Simulation summary

Calculations on indium phosphate (space group Pnma, #62) with hybrid DFT (HSE06) (remark: without LO-TO splitting) yield a maximum zone-center phonon frequency (no LO-TO splitting) of 1167 cm-1.
With B3LYP, we obtain for wurtzite zinc oxide (space group P63mc, #186) (remark: without LO-TO splitting) a maximum zone-center phonon frequency (no LO-TO splitting) of 537 cm-1. Experimentally, it has a highest zone-centre phonon of 551.7 cm⁻¹ (single crystal, 10 K, inelastic neutron scattering).
With DFT (r2SCAN), we obtain for PbZrO4 (space group I41/a, #88) (remark: without LO-TO splitting) a maximum zone-center phonon frequency (no LO-TO splitting) of 658 cm-1.
With DFT (r2SCAN), we obtain for BaLu2O4 (space group Pnma, #62) (remark: without LO-TO splitting) a maximum zone-center phonon frequency (no LO-TO splitting) of 581 cm-1.
With DFT (r2SCAN), we obtain for BaSb2B2O7 (space group R32, #155) (remark: without LO-TO splitting) a maximum zone-center phonon frequency (no LO-TO splitting) of 1008 cm-1.
Calculations on YAB (YAl3(BO3)4) (space group R32) with r2SCANh (remark: without LO-TO splitting) yield a maximum zone-center phonon frequency (no LO-TO splitting) of 1367 cm-1. As measured, it has a highest zone-centre phonon of 1353 cm⁻¹ (powder, IR absorption in KBr).
Calculations on Pb3Mg3(TeO6)(PO4)2 (space group P321, #150) with r2SCANh (remark: without LO-TO splitting) yield a maximum zone-center phonon frequency (no LO-TO splitting) of 1071 cm-1.
Calculations on Bi2CdO4 (space group I41/amd, #141) with hybrid DFT (HSE06) (remark: without LO-TO splitting) yield a maximum zone-center phonon frequency (no LO-TO splitting) of 672 cm-1.
Calculations on iron(II) titanate (space group P-1, #2) with r2SCAN+U (remark: without LO-TO splitting) yield a maximum zone-center phonon frequency (no LO-TO splitting) of 688 cm-1. When FeTiO3 (ilmenite, R-3) is measured, the highest zone-centre phonon is 681.7 cm⁻¹ (300 K, Raman spectroscopy).
With DFT (r2SCAN), we obtain for SnV4O12 (space group C2, #5) (remark: without LO-TO splitting) a maximum zone-center phonon frequency (no LO-TO splitting) of 1062 cm-1.
With DFT (r2SCAN), we obtain for SrBON (space group P21/c) (remark: without LO-TO splitting) a maximum zone-center phonon frequency (no LO-TO splitting) of 1271 cm-1.
With DFT (r2SCAN), we obtain for Ca11Fe2N10 (space group Cm) (remark: without LO-TO splitting) a maximum zone-center phonon frequency (no LO-TO splitting) of 821 cm-1.
With r2SCANh, we obtain for BaY2(SeO3)4 (space group P-1, #2) (remark: without LO-TO splitting) a maximum zone-center phonon frequency (no LO-TO splitting) of 897 cm-1.
With r2SCAN+rVV10, we obtain for BaSbTe3 (space group P212121, #19) (remark: without LO-TO splitting) a maximum zone-center phonon frequency (no LO-TO splitting) of 158 cm-1.
With r2SCAN+U, we obtain for Ba2MnO3 (space group C2/c, #15) (remark: without LO-TO splitting) a maximum zone-center phonon frequency (no LO-TO splitting) of 591 cm-1.
With DFT (r2SCAN), we obtain for gadolinium tungstate (space group Pbcn, #60) (remark: without LO-TO splitting) a maximum zone-center phonon frequency (no LO-TO splitting) of 1013 cm-1.
Calculations on Mg4Se3S (space group R3m) with r2SCAN+rVV10 (remark: without LO-TO splitting) yield a maximum zone-center phonon frequency (no LO-TO splitting) of 375 cm-1.
With r2SCAN+U, we obtain for Fe2P2O7 (space group P-1) (remark: without LO-TO splitting) a maximum zone-center phonon frequency (no LO-TO splitting) of 1114 cm-1.
With hybrid DFT (HSE06), we obtain for KTbPdO3 (space group C2/m, #12) (remark: without LO-TO splitting) a maximum zone-center phonon frequency (no LO-TO splitting) of 711 cm-1.
With r2SCAN0, we obtain for AlTa2O6 (space group Cmmm, #65) (remark: without LO-TO splitting) a maximum zone-center phonon frequency (no LO-TO splitting) of 903 cm-1.
With r2SCAN+rVV10, we obtain for K6PbSe4 (space group P63mc, #186) (remark: without LO-TO splitting) a maximum zone-center phonon frequency (no LO-TO splitting) of 165 cm-1.
Calculations on Ca2CuFeO3Se (space group P4/nmm) with DFT (r2SCAN) (remark: without LO-TO splitting) yield a maximum zone-center phonon frequency (no LO-TO splitting) of 678 cm-1.
With r2SCAN+rVV10, we obtain for K2Si2S5 (space group C2/c, #15) (remark: without LO-TO splitting) a maximum zone-center phonon frequency (no LO-TO splitting) of 647 cm-1.
With DFT (r2SCAN), we obtain for Mn3PaO6 (space group P1, #1) (remark: without LO-TO splitting) a maximum zone-center phonon frequency (no LO-TO splitting) of 622 cm-1.
With r2SCANh, we obtain for TlSmTe2 (space group R-3m) (remark: without LO-TO splitting) a maximum zone-center phonon frequency (no LO-TO splitting) of 141 cm-1.
Calculations on barium yttrium oxide (space group Pnma, #62) with PBE0 (remark: without LO-TO splitting) yield a maximum zone-center phonon frequency (no LO-TO splitting) of 580 cm-1.
With r2SCANh, we obtain for Bi2O2(SO3) (space group P1, #1) (remark: without LO-TO splitting) a maximum zone-center phonon frequency (no LO-TO splitting) of 1041 cm-1.
Calculations on La2Bi4O9 (space group C2, #5) with DFT (r2SCAN) (remark: without LO-TO splitting) yield a maximum zone-center phonon frequency (no LO-TO splitting) of 595 cm-1.
Calculations on KNa2ErI6 (space group C2, #5) with r2SCAN+rVV10 (remark: without LO-TO splitting) yield a maximum zone-center phonon frequency (no LO-TO splitting) of 158 cm-1.
Calculations on AlGeTe (space group R-3m) with r2SCAN+rVV10 (remark: without LO-TO splitting) yield a maximum zone-center phonon frequency (no LO-TO splitting) of 405 cm-1.
Calculations on schafarzikite-type zinc antimonite with HSEsol (remark: without LO-TO splitting) yield a maximum zone-center phonon frequency (no LO-TO splitting) of 770 cm-1. Experimentally, ZnSb2O4 (P42/mbc) has a highest zone-centre phonon of 676 cm⁻¹ (micro-Raman).
Calculations on In3AlSb4 (space group P-43m) with HSEsol (remark: without LO-TO splitting) yield a maximum zone-center phonon frequency (no LO-TO splitting) of 302 cm-1.